[r²SCAN] Ga4TeSeS2 (Fmm2): distance from S to its farthest first-shell neighbor = 2.305 Å
[GGA-PBE] Sr2SnPbO6 (Fm-3m): cell volume per atom = 14.7 Å³ per atom
[GGA-PBE] Fe2Pt3Ni3 (C2/m), biaxially strained by -1% in the (001) plane: unit-cell edge length a = 17.23 Å, lattice constant b = 2.669 Å, length of lattice vector c = 4.540 Å, density = 13.95 g/cm^3, nearest-neighbor distance averaged over all atoms = 2.565 Å, shortest center-to-vertex distance in the Pt coordination polyhedron = 2.584 Å
[PET-MAD-S 1.6 (machine-learned potential)] TiTe2, sheet (remark: without LO-TO splitting): ω_max(Γ) = 278 cm-1
[MACE-MPA-0 (machine-learned potential)] Ag3Cu3Sn2 (Pmm2): minimum optical phonon frequency ω_min at the Γ point (imaginary modes negative) = 38.65 cm-1
[PET-OMAD-S (machine-learned potential)] tantalum ditelluride (Pa-3) (remark: doubtful: it includes the strain energy of another functional's geometry): ΔE relative to C2/m = 445.7 meV atom⁻¹
[EAM (force field)] WAl3 (I4/mmm): minimum optical phonon frequency ω_min at the Γ point (imaginary modes negative) = 133.8 cm-1
[GGA-PBE] In2Al2As2SbP (Pm), biaxially strained by +2% in the (100) plane: unit-cell edge length a = 5.890 Å, lattice constant b = 4.336 Å, length of lattice vector c = 8.680 Å, density = 4.391 g/cm^3, nearest-neighbor distance averaged over all atoms = 2.540 Å, shortest center-to-vertex distance in the P coordination polyhedron = 2.428 Å
[PET-OMAD-S (machine-learned potential)] Ba2PbTiO6 (Pmm2), -2.4% uniaxial strain parallel to [100]: strain-induced change in total energy = 4.788 meV atom⁻¹, applied uniaxial stress (σ > 0 for tension) = -3.880 GPa
[GGA-PBEsol] Ta3Nb3CN5 (Cm), biaxially strained by +1.6% in the (001) plane: unit-cell edge length a = 12.32 Å, lattice constant b = 3.022 Å, length of lattice vector c = 7.475 Å, density = 11.64 g/cm^3, nearest-neighbor distance averaged over all atoms = 2.183 Å, shortest center-to-vertex distance in the N coordination polyhedron = 2.165 Å
[MACE-MPA-0 (machine-learned potential)] Nb2RuAg (P4/mmm): stiffness matrix element C44 = 67.68 GPa, Poisson's ratio (Hill) = 0.331, polycrystalline longitudinal sound velocity = 4.776 km s⁻¹, S-wave velocity of the polycrystalline material = 2.400 km s⁻¹, Debye temperature from elastic constants = 311.4 K
[LDA] In4AlGaSe3S3 (Cm), biaxially strained by -2% in the (001) plane: harmonic average of the effective mass of holes over crystal directions = 0.405 mₑ
[RPBE] MgCu2 (Fd-3m), under 10 GPa: cell volume per atom = 13.8 Å³ per atom; vs measured: MgCu2 (Fd-3m) at ambient pressure: volume = 14.42 Å³/atom (diffraction)
[HSE06@PBE] Zn2SeTe (R3m), +3% uniaxial strain parallel to [0001]: theoretical lowest direct bandgap = 1.218 eV; vs measured: unstrained ZnSe0.5Te0.5 (alloy, F-43m): band gap = 2.12 eV
[GGA-PBEsol] AgAl (P-6m2), biaxially strained by -2% in the (0001) plane: unit-cell edge length a = 2.860 Å, length of lattice vector c = 4.478 Å, density = 7.060 g/cm^3, nearest-neighbor distance averaged over all atoms = 2.782 Å, shortest center-to-vertex distance in the Al coordination polyhedron = 2.782 Å, distance from Al to its farthest first-shell neighbor = 2.860 Å
[rigid-ion Morse (force field)] GeSi2O6 (C2), -2% uniaxial strain parallel to [001]: strain-induced change in total energy = 1.338 meV atom⁻¹, applied uniaxial stress (σ > 0 for tension) = -1.610 GPa
[LDA] YHf2Ta (Pmm2), biaxially strained by -1.6% in the (001) plane: DOS near E_F (about ±0.2 eV) = 1.075 states/eV per atom
[GGA-PBEsol] PbSe, sheet, +1.2% biaxial strain in its plane: electron effective mass m* = 0.12 mₑ
[PET-MAD-S 1.6+D3(BJ) (machine-learned potential)] HfSnF8 (P2): minimum optical phonon frequency ω_min at the Γ point (imaginary modes negative) = 102.0 cm-1
[PET-OMat-S (machine-learned potential)] TaNbCo4 (F-43m): compression modulus = 209 GPa
[PET-MAD-S 1.6 (machine-learned potential)] SnSi4CGe4 (Cm), biaxially strained by +0.8% in the (001) plane: cell volume per atom = 20.0 Å³ per atom
[EAM (force field)] AlCu (R-3m), +1.5% uniaxial strain along [0001]: strain-induced change in total energy = 1.828 meV atom⁻¹, applied uniaxial stress (σ > 0 for tension) = 2.991 GPa
[HSE] bronze-phase titanium dioxide, under 4 GPa: theoretical lowest direct bandgap = 4.581 eV; vs measured: TiO2 (anatase, I41/amd) at ambient pressure: smallest direct gap = 3.5 eV
[MACE-MPA-0 (machine-learned potential)] CuGaW2O8 (P2) (remark: without LO-TO splitting): ω_max(Γ) = 783 cm-1
[GGA-PBEsol] ReSTe (R3m), under 6 GPa: DOS near E_F (about ±0.2 eV) = 0.664 states/eV per atom, mean Fermi speed = 3.707 10⁵ m/s
[r2SCAN+rVV10] aluminum nitride (P-6m2): compression modulus = 108 GPa; vs measured: AlN (4-coordinated, P63mc): bulk modulus = 194 GPa
[GGA-PBE] NiIr (Fd-3m) (remark: doubtful): energy relative to the ordered P4/mmm structure = -5.325 meV atom⁻¹
[r2SCAN+D3(BJ)] W2MoReS8 (P-6m2): DOS near E_F (about ±0.4 eV) = 0.289 states/eV per atom
[GGA-PBEsol] CaZn2Sb2 (P-3m1): cell volume per atom = 24.8 Å³ per atom; vs measured: volume = 25.50 Å³/atom (diffraction)
[MEAM (force field)] Fe3Co3Ni4 (P4mm): minimum optical phonon frequency ω_min at the Γ point (imaginary modes negative) = 54.22 cm-1
[PET-MAD-S 1.6 (machine-learned potential)] KSc2AgTe4 (P2/m): cell volume per atom = 29.8 Å³ per atom
[PET-OMat-S (machine-learned potential)] TaIr3 (Pm-3m), on the lattice of FeIr3: isotropic shear modulus μ (Hill approximation) = 264.0 GPa, E_VRH = 665.7 GPa, stiffness matrix element C11 = 705.8 GPa, stiffness matrix element C12 = 342.9 GPa, stiffness matrix element C44 = 339.5 GPa, Poisson's ratio (Hill) = 0.261